DFT results

formula	space group	case	method	remark	result	observed
CS2	Cmce	4 GPa	HSE06+D3(BJ)	doubtful	electron effective mass 0.53 m_e	-
Al5Ga3N4As4	Cm	-	PET-MAD-S 1.6 (machine-learned potential)	-	shear modulus (Hill average) 36.67 GPa; Young's modulus (Hill average) 96.87 GPa; Poisson's ratio (Hill average) 0.321; longitudinal speed of sound in a polycrystal 5.644 km/s; transverse speed of sound in a polycrystal 2.899 km/s; elastic Debye temperature 378.6 K	-
Rb4KNaSb2	P-6m2	-	PET-OMAD-S (machine-learned potential)	-	bulk modulus 12 GPa	-
PtTiGeSi	P4mm	-	LDA	-	volume 14.8 Å³/atom	-
ZnInGaSnN4	Aem2	Cm-ordered, unlike-pair fraction 100%	HSE	doubtful: it includes the strain energy of another functional's geometry	energy relative to the Pm order -45.10 meV/atom	-
CaTiF6	Fm-3m	+2% biaxial strain in the (001) plane	PET-MAD-S 1.6 (machine-learned potential)	-	energy relative to the unstrained cell 7.303 meV/atom; mean in-plane stress, positive in tension 3.132 GPa	-
intermetallic CePd2Zn3	P6/mmm	-	GGA-PBEsol	-	density 8.925 g/cm³; mean distance to the nearest neighbour 2.689 Å; lattice constant a 5.232 Å; lattice constant c 4.309 Å; mean distance from the Pd site to its 12 nearest neighbours 2.826 Å	a = 5.384, c = 4.277 Å (X-ray diffraction)
IrAuF6	R-3	-	SevenNet-0 (machine-learned potential)	doubtful: it relaxed to a cell whose proportions differ from the given one's by over 8%	bulk modulus 12 GPa	-
Gd2B3C2	Cmmm	uniaxial ε_[001] = +1.5%, ε_⊥ = 0	GGA-PBEsol	-	mean distance to the nearest neighbour 1.782 Å; shortest distance from C to its first shell of neighbours 1.441 Å; longest distance from C to its first shell of neighbours 1.531 Å	-
intermetallic Ni6In	R-3	-	GGA-PBEsol	-	formation energy 0.12 eV/atom	-
calcium iridium zinc oxide Ca2IrZnO6	R3	-	r²SCAN	doubtful: the cells may be in different spin or electronic states, so their differences needn't come from the stated change	calculated band gap 0.47 eV	-
In2PbCl2Br2	C2/m	biaxial ε_∥ = +2.4%, (001) plane	HSE	-	calculated band gap 2.24 eV	-
chromium zirconium selenide Cr4ZrSe8	P-3m1	-	mBEEF	-	calculated band gap 0.00 eV	-
strontium iridium oxide Sr6IrO	P-31m	-0.8% uniaxial strain parallel to [0001]	r2SCAN+SOC	-	density of states within about 0.2 eV of the Fermi level 0.635 states/eV per atom; energy relative to the unstrained cell 0.438 meV/atom; uniaxial stress, positive in tension -0.478 GPa	-
tantalum molybdenum oxide Ta2MoO8	Cmm2	biaxial ε_∥ = +2.4%, (100) plane	GGA-PBEsol	doubtful: the k-points may have missed a band edge, or a crossing of bands	electron effective mass 2.96 m_e	-
Na2HCl	P4/mmm	-	LDA	-	volume 18.2 Å³/atom	-
lithium iron fluoride LiFeF6	R-3	-	HSE	-	electron effective mass 3.50 m_e	-
V2CoMg	F-43m	-	RPA@PBEsol	doubtful: it includes the strain energy of another functional's geometry	formation energy 0.25 eV/atom	-
strontium chromium oxide Sr2Cr3O5	Cmmm	-	GGA-PBEsol	-	volume 13.5 Å³/atom	-
Mg2Sc2Hf	I4/mmm	-	GGA-PBEsol	-	formation energy -0.04 eV/atom	-
Ca4BiS2Cl	I4/mmm	-	PET-OMAD-S (machine-learned potential)	-	volume 25.6 Å³/atom	-
MgAu2Ga	P63/mmc	+1.5% biaxial strain in the (11-20) plane, other dimensions held	r2SCAN+rVV10	-	density of states within about 0.2 eV of the Fermi level 0.210 states/eV per atom	-
tantalum niobium telluride Ta2Nb3Te4	Cm	-	HSE	-	calculated band gap 0.00 eV	-
Mg3Zn3Se4Te2	P3m1	in the unit cell of Mg3Cd3Se4Te2	GGA-PBEsol	-	mean distance to the nearest neighbour 2.615 Å; mean distance from the Zn site to its 4 nearest neighbours 2.631 Å	-